{"formula": "monoclinic Ag3Cu3Sn2", "sg": "Pm, monoclinic", "xc": "revPBE", "average volume per atom [Å^3/atom]": 17.7}
{"formula": "rhombohedral KNbO3", "sg": "R3m", "xc": "PBE", "average volume per atom [Å^3/atom]": 13.4, "experiment": "KNbO3 (P4mm): volume 12.98 Å³/atom (diffraction)"}
{"formula": "PbTi2ZrO6", "sg": "P4/mmm", "xc": "PBE", "average volume per atom [Å^3/atom]": 11.9}
{"formula": "YAlO3", "sg": "R3m", "xc": "r2SCAN", "average volume per atom [Å^3/atom]": 10.0, "experiment": "YAlO3 (P63/mmc): volume 12.34 Å³/atom (diffraction)"}
{"formula": "rocksalt ZrC", "sg": "Fm-3m, cubic", "xc": "PET-MAD-S 1.6 (machine-learned potential)", "average volume per atom [Å^3/atom]": 13.2, "experiment": "volume 12.98 Å³/atom (298 K, diffraction)"}
{"formula": "Se", "sg": "P3121", "xc": "MACE-MPA-0+D3(BJ) (machine-learned potential)", "remark": "doubtful: it relaxed to a cell whose proportions differ from the given one's by over 8%", "average volume per atom [Å^3/atom]": 28.7, "experiment": "volume 26.10 Å³/atom (diffraction)"}
{"formula": "rhombohedral In4P2NSb", "sg": "R3m, rhombohedral", "case": "-0.5% biaxial strain parallel to (0001)", "xc": "PBEsol", "average volume per atom [Å^3/atom]": 24.6}
{"formula": "orthorhombic TaSbO5", "sg": "Amm2, orthorhombic", "xc": "SevenNet-0 (machine-learned potential)", "average volume per atom [Å^3/atom]": 14.2}